Simulation summary

When OsCaO3 (I4/mcm) is calculated with DFT-PBE, the volume is 12.0 Å³ per atom. We ran PET-OMat-S (machine-learned potential) on Al4PAs2Sb (Cm) and found that its shear modulus (Hill average) is 36.99 GPa and its Young's modulus (Hill average) is 93.11 GPa. When ordered HfS1.5Se0.5 (P3m1) (+1.5% biaxial strain in the (0001) plane) is calculated with PBE+D3(BJ), the mean electron effective mass is 0.63 electron masses. When ordered Mg0.5Zn0.5O (P3m1) is calculated with DFT (LDA), the mean electronic relative permittivity is 3.796 and the long-wavelength refractive index (mean over directions) is 1.948. We ran PET-OMAD-S (machine-learned potential) on AlNbO4 (P-4m2) (remark: without LO-TO splitting) and found that its highest zone-center phonon frequency is 717 cm⁻¹. When Ta5Zr2C7 (C2/m) (-1.6% uniaxial strain along [001]) is calculated with MACE-MPA-0 (machine-learned potential), the energy relative to the unstrained cell is 5.562 meV/atom and the uniaxial stress, positive in tension is -9.677 GPa. We ran TPSS on RuTiSr2O6 (I4/m) and found that its spin polarisation near the Fermi level is -99.84 % and its largest spin moment on one atom is 1.080 μB. In the lab, YTaO4 (M' monoclinic, P2/c) shows a formation enthalpy of -2067 kJ/mol (powder, 298 K, oxide melt solution calorimetry with literature oxide enthalpies). We ran MACE-MPA-0 (machine-learned potential) on yttrium orthotantalate (Cmmm) and found that its formation energy is -3.32 eV per atom. When Sr2ZrNbO6 (I4/m) is calculated with DFT-r2SCAN, the density of states within about 0.2 eV of the Fermi level is 0.240 states/eV per atom and the energy relative to the P4/mmm structure is -16.17 meV/atom. We ran WC on NaAg4Br5 (C2/m) and found that its calculated smallest direct gap is 1.216 eV. We ran DFT (LDA) on ZnCd2STe2 (Imm2) (-2% biaxial strain in the (001) plane) and found that its lattice constant a is 4.149 Å, its lattice constant b is 4.208 Å, its lattice constant c is 18.55 Å, its density is 5.921 g/cm³, its mean distance to the nearest neighbour is 2.546 Å and its shortest distance from Cd to its first shell of neighbours is 2.516 Å. We ran PBE+U on Mg2VGaO5 (Cc) and found that its largest spin moment on one atom is 1.890 μB. We ran DFT (LDA) on VLi4O4 (I-4) and found that its formation energy is -2.33 eV per atom. In the lab, YAlO3 (P63/mmc) shows a volume of 12.34 Å³/atom (diffraction). We ran DFT-PBEsol on yttrium monoaluminate (R-3c) (started as R3c) and found that its volume is 10.1 Å³ per atom. We ran rev-vdW-DF2 on Pb2AlPd3I2 (Imm2) and found that its lattice constant a is 4.108 Å, its lattice constant b is 4.463 Å, its lattice constant c is 23.01 Å, its density is 7.984 g/cm³ and its mean distance to the nearest neighbour is 2.779 Å. When Ta4NbHfC4 (C2/m) is calculated with WC, the density of states within about 0.2 eV of the Fermi level is 0.308 states/eV per atom. We ran DFT-PBEsol on ordered In0.5Ga1.5O3 (R3) (on the lattice of InAl3O6) and found that its mean distance to the nearest neighbour is 1.897 Å and its mean distance from the Ga site to its 6 nearest neighbours is 1.951 Å. When Ge3Si5 (Cmm2) (-0.8% uniaxial strain along [010]) is calculated with Tersoff (force field), the lowest optical phonon at the zone centre (negative if imaginary) is 171.2 cm⁻¹. When LuLiCs2Cl6 (R-3m) is calculated with DFT-r2SCAN, the volume is 28.8 Å³ per atom. We ran CHGNet 0.3.0 (machine-learned potential) on GaInPSb (Pmm2) (+2% biaxial strain in the (001) plane) (remark: doubtful: it relaxed to a cell whose proportions differ from the given one's by over 8%) and found that its volume is 27.6 Å³ per atom. When a two-dimensional (2D) nanosheet of MoSeTe (+2.4% biaxial strain in its plane) is calculated with DFT-r2SCAN (remark: doubtful), the ionization potential is 5.66 eV. We ran DFT-PBE on a two-dimensional (2D) nanosheet of lead(II) selenite (+3% biaxial strain in its plane) and found that its ionization potential is 5.58 eV. We ran SevenNet-l3i5 (machine-learned potential) on Cd2Zn2Se3Te (Pmm2) and found that its bulk modulus is 47 GPa. When CsGeBrI2 (Cm) is calculated with DFT-PBE (remark: without LO-TO splitting), the highest zone-center phonon frequency is 181 cm⁻¹.